Calculated properties

Compound & Symmetry & Case & Method & Remark & Calculated energy gap [eV] & experimental value \\
\hline
tetragonal Cu3VO4 & I-42m, tetragonal & uniaxially strained by +3% along [100] & GGA-PBE & - & 0.15 & Cu3VO4 (I-42m): optical gap 1.17 eV (roughly, at an unstated temperature, by diffuse reflectance, on a powder) \\
monoclinic TiSiN2O & Cc, monoclinic & - & vdW-DF-C09 & - & 2.55 & - \\
tetragonal YBi2O4Cl & P4/mmm, tetragonal & - & revTPSS & - & 1.37 & band gap 2.5 eV (powder, diffuse reflectance) \\
orthorhombic ordered Zr0.5Ti0.5Si & Pmc21, orthorhombic & uniaxially strained by -0.5% along [001] & GGA-PBEsol & - & 0.00 & - \\
orthorhombic ordered Sn0.5Ge0.25Si0.25O2 & Cmmm, orthorhombic & uniaxially strained by +1.2% along [001] & WC & - & 1.29 & - \\
cubic Cs2RbBiF6 & Fm-3m, cubic & - & DFT-LDA & - & 4.46 & - \\
hexagonal AlBNP & P-6m2, hexagonal & under uniaxial strain of +3% in the [11-20] direction, other dimensions fixed & PBE0@PBE & - & 1.02 & - \\
ordered Ta0.5Nb0.5MoSe4 & - & two-dimensional structure & r2SCAN meta-GGA & - & 0.00 & - \\
half-Heusler TiPtSn & F-43m & -3% biaxial strain in the (001) plane & GW (G0W0@PBE) & - & 0.98 & - \\
wurtzite AlN & P63mc & +1% uniaxial strain along [1-100] & HSE06@PBE & - & 5.46 & unstrained AlN (wurtzite, P63mc): band gap 6.1 eV (0 K) \\
GeBi3SbTe7 & P3m1 & -2.25% biaxial strain in the (0001) plane, other dimensions held & rVV10 & - & 0.35 & - \\
orthorhombic CoAgSn8 & C222, orthorhombic & - & r2SCAN meta-GGA & - & 0.00 & - \\
CsRbBi2F8 & P2/m & - & HSE06+D3(BJ)-ATM & - & 6.09 & - \\
rhombohedral Li2SbNbO6 & R-3, rhombohedral & - & DFT-LDA & - & 2.81 & - \\
rhombohedral KSbO3 & R-3, rhombohedral & - & r2SCAN meta-GGA & - & 3.60 & - \\
monoclinic In3BP2As2 & Pm, monoclinic & - & HSE06 hybrid DFT & doubtful: the step to a band edge, which was taken from another method's bands, may not hold here & 0.00 & - \\